Simulation summary

Crystal, Symmetry, Case, Theory, Remark, Result, lab value
Na2ZnSnSTe3, Cm, -, DFT (PBEsol), -, DOS within ~0.2 eV of EF 0.084 states/eV per atom, -
TaNb3RuN5, P3m1, -, hybrid DFT (HSE06), -, calculated electronic band gap 0.00 eV, -
In2Ga2NSb3, No. 25, -, rMS-RPBEl, -, calculated electronic band gap 0.00 eV, -
B2Ga2Al3P7, R3m, -, DFT (r2SCAN), -, formation energy -0.38 eV atom⁻¹, -
Mg2CdHg4Te7, R3m, -, DFT (PBEsol), -, c44 11.16 GPa; Hill-averaged Poisson ratio 0.353; longitudinal wave velocity of the polycrystalline aggregate 2.979 km s⁻¹; vt (polycrystal) 1.421 km s⁻¹; Debye temperature from elastic wave velocities 146.7 K, -
HfZrAg, I4mm, -, DFT (r2SCAN), -, "(ρλ)_ab 19.78 10⁻¹⁶ Ω m²; bulk resistivity × MFP, c direction 19.91 10⁻¹⁶ Ω m²", -
InGa2AlAs4, No. 25, biaxially strained by +1.6% in the (100) plane, SevenNet-0 (machine-learned potential), -, strain energy Es 3.897 meV/atom; avg. in-plane stress (+ = tension) 1.535 GPa, -
Ta5C2Ge2Sn, No. 160, -, r²SCAN+SOC, -, average volume per atom 17.9 Å3/atom, -
InTi3Ag2, P4/mmm, -, optB88-vdW, doubtful, magnetic moment 0.21 μ_B/atom, -
BaPd4O8, No. 166, -, DFT (PBEsol), -, formation energy -0.81 eV atom⁻¹, -
Y8Si5C, No. 82, -, r²SCAN+D3(BJ), -, average volume per atom 22.9 Å3/atom, -
Mg3VRh4, No. 166, -, DFT (r2SCAN), -, formation energy -0.54 eV atom⁻¹, -
Mg3Cd2HgS6, No. 156, -, PET-MAD-S 1.6 (machine-learned potential), without LO-TO splitting, ω_max(Γ) 395 1/cm, -
IrPtGe, No. 216, -, MS1, -, formation energy -0.29 eV atom⁻¹, -
MgSiF6, No. 225, -, DFT (r2SCAN), doubtful, hole conductivity effective mass (directional harmonic mean) 2.791 m_e, -
CoNi3Pd2, P3m1, -, DFT (PBEsol), -, formation energy 0.08 eV atom⁻¹, -
ZrSn2S3Se3, P3m1, -, rVV10, -, average volume per atom 25.2 Å3/atom, -
LiNbO3-type ZnGeO3, -, applied [1-100]–[11-20] shear of +1.8%, DFT (PBEsol), -, strain energy Es 1.091 meV/atom; σ_shear 2.032 GPa, -
CaTaIr2Al, No. 119, lattice parameters set to CaZrIr2Al values, SOGGA11, -, DOS within ~0.2 eV of EF 0.683 states/eV per atom, -
In2GaAlSbP3, No. 6, -, PET-OMAD-S (machine-learned potential), -, longitudinal wave velocity of the polycrystalline aggregate 4.795 km s⁻¹; vt (polycrystal) 2.592 km s⁻¹; Debye temperature from elastic wave velocities 295.9 K, -
ordered Hf0.5Zr1.5Au, No. 99, -, DFT (PBEsol), -, bulk elastic modulus 135 GPa, -
Y2Ru4Ge2AsP, No. 38, -, DFT (PBEsol), doubtful: it relaxed to a cell whose proportions differ from the given one's by over 8%, formation energy -0.84 eV atom⁻¹, -
KRbAl2Si2, No. 99, -, MACE-MPA-0 (machine-learned potential), -, formation energy -0.07 eV atom⁻¹, -
δ′-NbN, No. 194, uniaxially strained by +1.5% along [1-100], WC+SOC, -, DOS within ~0.2 eV of EF 0.213 states/eV per atom; average Fermi velocity 4.491 10⁵ m/s, -
Al2CO, No. 166, -, DFT (PBEsol), -, hole conductivity effective mass (directional harmonic mean) 0.619 m_e; VRH shear modulus G 128.7 GPa; Hill-averaged Young's modulus 316.4 GPa; c11 387.8 GPa; c12 115.9 GPa, -
NbO, No. 221, uniaxially strained by +0.5% along [111], hybrid DFT (HSE06), -, calculated electronic band gap 0.00 eV, "unstrained NbO (Pm-3m): band gap = 0 eV (a metal, no gap)"
Mo2Ru, No. 67, lattice parameters set to Mo2Ag values, DFT (r2SCAN), -, mean nearest-neighbour distance 2.714 Å; average distance from the Ru site to its 14 nearest neighbors 2.918 Å, -
LaY3Se4, No. 221, -, PET-OMAD-S (machine-learned potential), -, formation energy -1.84 eV atom⁻¹, -
Sc2ZrIn, No. 123, biaxially strained by +1% in the (001) plane, mBEEF, -, DOS within ~0.2 eV of EF 0.867 states/eV per atom; average Fermi velocity 3.228 10⁵ m/s; strain energy Es 0.826 meV/atom; avg. in-plane stress (+ = tension) 0.730 GPa, -
Pt7Ni, No. 225, biaxially strained by +2% in the (001) plane, MEAM (force field), without LO-TO splitting, ω_max(Γ) 202 1/cm, -
FeNi2HgN, No. 123, -, LAK, -, magnetic moment 0.58 μ_B/atom, -
RhNiP, No. 189, -, DFT (PBEsol), -, average volume per atom 11.7 Å3/atom, -